Computed values

compound & symmetry & case & functional & remark & result & experiment \\
\hline
SrPbO3 & Imma & - & SevenNet-0 (machine-learned potential) & - & volume 15.5 Å³/atom & SrPbO3 (Pnma): volume = 14.54 Å³/atom (diffraction) \\
Co4Ni3Cu & Pmmm & at 4 GPa & DFT (LDA) & - & magnetic moment per atom 0.99 μB/atom & - \\
Hf3Nb2N5 & R-3m & at 3 GPa & DFT-r2SCAN & - & computed bandgap 0.00 eV & - \\
ordered In$_{0.4}$Ga$_{0.4}$Al$_{0.2}$N & Imm2 & +1% (001) biaxial strain & MACE-MPA-0 (machine-learned potential) & - & volume 13.1 Å³/atom & - \\
Mn$_{2}$Sb & P4/nmm & ferromagnetic (110) planes stacked antiferromagnetically & DFT-PBE & - & magnetic moment per atom 0.47 μB/atom & Mn2Sb (Cu2Sb (C38) type, P4/nmm): saturation moment per atom = 0.624 μB (extrapolated to 0 K, magnetization) \\
CoNi$_{4}$Si$_{10}$ & I4/mmm & +1% (001) biaxial strain, out-of-plane dimension fixed & DFT-PBE & - & average DOS within approximately ±0.4 eV of the Fermi level 0.260 states/eV per atom; total energy per atom referenced to zero strain 2.489 meV atom⁻¹; direction-averaged in-plane stress σ$_{ip}$ (positive for tension) 3.103 GPa & - \\
ScInN2 & P3m1 & +3.6% biaxial strain in the (0001) plane, other dimensions held & DFT-HSE06 & - & computed smallest direct gap 2.034 eV & - \\
ordered Ge$_{0.5}$Si$_{2.5}$N$_{4}$ & I$\bar{4}$ & +1.6% (001) biaxial strain & SevenNet-l3i5 (machine-learned potential) & - & total energy per atom referenced to zero strain 5.589 meV atom⁻¹; direction-averaged in-plane stress σ$_{ip}$ (positive for tension) 5.534 GPa & - \\
Pb2FeTeO6 & Fm-3m & - & DFT-PBE & - & largest local spin magnetic moment μ$_{spin}$ 3.653 μB & - \\
ordered Ba$_{0.5}$Sr$_{0.5}$TiO$_{3}$ & Fm$\bar{3}$m & [110] axis strained uniaxially by +0.5% & DFT-r2SCAN & - & volume 12.4 Å³/atom & - \\
ordered SnS$_{1.5}$Se$_{0.5}$ & P3m1 & - & GLLB-SC & - & reciprocal of the direction-averaged inverse hole effective mass 0.605 m_0 & - \\
Cd$_{5}$Ga$_{3}$ & R$\bar{3}$m & - & DFT-PBE & doubtful: it includes the strain energy of another functional's geometry & ΔH$_{f}$ 0.07 eV atom⁻¹ & - \\
In$_{5}$Cl$_{9}$ & R$\bar{3}$c & +2.4% (0001) biaxial strain, out-of-plane dimension fixed & DFT-HSE06 & - & computed smallest direct gap 3.770 eV & - \\
Sb$_{2}$Te$_{3}$ & - & 2D sheet & DFT-HSE06 & - & computed bandgap 1.02 eV & - \\
ordered Hf$_{0.5}$Zr$_{0.5}$S$_{2}$ & P$\bar{4}$m2 & - & DFT-PBE & - & reciprocal of the direction-averaged inverse hole effective mass 0.395 m_0 & - \\
Hf$_{5}$Al$_{2}$C$_{3}$ & R$\bar{3}$m & - & DFT-r2SCAN & - & average DOS within approximately ±0.2 eV of the Fermi level 0.254 states/eV per atom & - \\
ordered Ge$_{0.5}$Si$_{0.5}$O$_{2}$ & P2$_{1}$ & [100] axis strained uniaxially by +0.5% & DFT-r2SCAN & - & longest center-to-vertex distance in the Ge coordination polyhedron 1.738 Å; average lateral strain -0.009 % & - \\
PtHgIn & P3m1 & -1.2% (0001) biaxial strain & WC & - & average DOS within approximately ±0.2 eV of the Fermi level 0.399 states/eV per atom & - \\
TiSiO4 & Cmmm & -0.75% biaxial strain in the (010) plane & DFT-PBE & - & volume 9.3 Å³/atom & - \\
PbSiCSn & R3m & on the lattice of GeSiCSn & vdW-DF-cx & - & average DOS within approximately ±0.2 eV of the Fermi level 0.332 states/eV per atom; average band velocity magnitude at E$_{F}$ 9.352 10⁵ m/s & - \\
Ga$_{3}$AlN$_{3}$P & Cm & [001] axis strained uniaxially by -2% & DFT-PBEsol & - & average DOS within approximately ±0.2 eV of the Fermi level 0.016 states/eV per atom; total energy per atom referenced to zero strain 3.328 meV atom⁻¹; uniaxial stress σ (positive in tension) -4.022 GPa & - \\
SrPbTi$_{2}$O$_{6}$ & Pmm2 & at 8 GPa & PET-MAD-S 1.6 (machine-learned potential) & - & volume 11.6 Å³/atom & - \\
VHfSi2 & Pmmm & - & DFT (LDA) & - & compression modulus 159 GPa & - \\
HfSiGe2 & P-4m2 & - & LAK & - & volume 26.1 Å³/atom & - \\
ordered Ga$_{1.5}$Al$_{0.5}$BN$_{3}$ & Amm2 & at 1 GPa & HSE06@PBE & - & computed smallest direct gap 3.350 eV & - \\
HfSi$_{7}$C$_{8}$ & Pm & - & GFN1-xTB (tight binding) & - & electron band mass 3.61 m_0 & - \\
β-Sn$_{3}$N$_{4}$ & - & +3% (0001) biaxial strain & r2SCAN+D3(BJ) & without LO-TO splitting & highest phonon wavenumber at q = 0 (without LO–TO splitting) 750 cm⁻¹ & - \\
Sc$_{2}$Ge$_{2}$Te$_{5}$ & P$\bar{3}$m1 & P$\bar{3}$m1 configuration, 0% heteroatomic pairs & DFT (LDA) & doubtful: it includes the strain energy of another functional's geometry & ΔH$_{f}$ -0.62 eV atom⁻¹ & - \\
vacancy-ordered double perovskite Rb2WCl6 & Fm-3m & - & DFT-PBEsol & - & ΔH$_{f}$ -1.41 eV atom⁻¹ & formation enthalpy = -1429 kJ/mol (single crystal, 298 K) \\
ZrTi3O8 & C222 & -1.5% biaxial strain in the (010) plane & DFT-PBE & - & computed bandgap 2.45 eV & - \\
Sr$_{2}$RuFeO$_{6}$ & P4/mmm & - & r2SCAN+rVV10 & doubtful & magnetic moment per atom 0.70 μB/atom & - \\
hexagonal BN & - & +2% strain along [1$\bar{1}$00], no Poisson relaxation & vdW-DF-cx & doubtful & reciprocal of the direction-averaged inverse hole effective mass 0.931 m_0 & - \\